DFT results

compound & space group & system & functional & remark & result & measured \\
\hline
skippenite (Bi2Se2Te) & R-3m & - & DSH & - & calculated widest band gap in the vicinity of the Fermi level 1.162 eV; calculated highest occupied to lowest unoccupied eigenvalue gap 1.162 eV & Bi2Se2Te (alloy, R-3m): band gap 0.25 eV (ARPES at 10-80 K) \\
AsGa3PSb & Pm & point defect Si_Ga (site 6 of 6), 1 in 12 & HSE06 & - & calculated widest band gap in the vicinity of the Fermi level 0.419 eV; calculated highest occupied to lowest unoccupied eigenvalue gap 0.000 eV & - \\
Cl6Cs2LiTl & Fm-3m & point defect V_Cs (q = 0), 30-atom cell & r2SCAN+rVV10 & doubtful: the moment doesn't fit the electron count, so bands are partly filled on this k-mesh & calculated widest band gap in the vicinity of the Fermi level 3.697 eV; calculated highest occupied to lowest unoccupied eigenvalue gap 0.000 eV & - \\
Na2Li2SrP2 & R-3m & Pb substituting for Li, 1 in 14 & LDA & - & calculated widest band gap in the vicinity of the Fermi level 0.869 eV; calculated highest occupied to lowest unoccupied eigenvalue gap 0.000 eV & - \\
Zn7S3Te4 & Imm2 & neutral S vacancy (site 1 of 2), 28-atom cell & HSE06 & - & calculated widest band gap in the vicinity of the Fermi level 1.513 eV; calculated highest occupied to lowest unoccupied eigenvalue gap 1.513 eV & - \\
In3O8P2 & I-43d & point defect Si_P, 1 in 8 & M05-2X & - & calculated widest band gap in the vicinity of the Fermi level 4.759 eV; calculated highest occupied to lowest unoccupied eigenvalue gap 0.000 eV; total spin moment m_s of the cell 1 μ_B; maximum site-projected spin moment 0.079 μ_B & - \\
Al3In2N8Sc3 & R3m & - & optB86b-vdW & - & calculated widest band gap in the vicinity of the Fermi level 0.845 eV; calculated highest occupied to lowest unoccupied eigenvalue gap 0.845 eV & - \\
Hg4SeTe4Zn & I-4 & point defect Te_i (q = 0), 30-atom cell & HSE06 & - & calculated widest band gap in the vicinity of the Fermi level 0.684 eV; calculated highest occupied to lowest unoccupied eigenvalue gap 0.684 eV & - \\
CSi9 & I-4 & point defect F_i (q = 0), 30-atom cell & HSE06 & - & calculated widest band gap in the vicinity of the Fermi level 1.310 eV; calculated highest occupied to lowest unoccupied eigenvalue gap 0.000 eV & - \\
GeO8Zr3 & I-42m & point defect Ca_Zr (8-fold site), 1 in 6 & r2SCAN+rVV10 & - & calculated widest band gap in the vicinity of the Fermi level 4.471 eV; calculated highest occupied to lowest unoccupied eigenvalue gap 0.000 eV & - \\
alpha-B & - & point defect Fe_B (6-fold site), 1 in 48 & HISS & - & calculated widest band gap in the vicinity of the Fermi level 1.515 eV; calculated highest occupied to lowest unoccupied eigenvalue gap 1.515 eV; total spin moment m_s of the cell 1 μ_B; maximum site-projected spin moment 0.836 μ_B & undoped B (phase not stated): band gap 1.55 eV (298 K) \\
SrSnF6 & R-3 & neutral Sr vacancy, 32-atom cell & DD-RSH-CAM & - & calculated widest band gap in the vicinity of the Fermi level 8.073 eV; total spin moment m_s of the cell 2 μ_B; maximum site-projected spin moment 0.355 μ_B & - \\
Cd5Hg2Te7 & Cm & point defect Se_Te (site 3 of 7), 1 in 21 & HISS & - & calculated widest band gap in the vicinity of the Fermi level 1.115 eV; calculated highest occupied to lowest unoccupied eigenvalue gap 1.115 eV & - \\
CuFeCl3Br & P1 & neutral Br vacancy, 24-atom cell & EV93 & - & calculated widest band gap in the vicinity of the Fermi level 0.510 eV; calculated highest occupied to lowest unoccupied eigenvalue gap 0.000 eV & - \\
MoS2Se2W & - & point defect Cl_S (next to 2 Mo and 1 W) in a sheet, 1 in 12 & r2SCAN+rVV10 & - & calculated widest band gap in the vicinity of the Fermi level 1.519 eV; calculated highest occupied to lowest unoccupied eigenvalue gap 0.000 eV & - \\
SiO2 & C2 & - & LC-ωPBE & - & calculated widest band gap in the vicinity of the Fermi level 13.24 eV; calculated highest occupied to lowest unoccupied eigenvalue gap 13.24 eV & SiO2 (phase not stated): band gap 9.0 eV (indirect) \\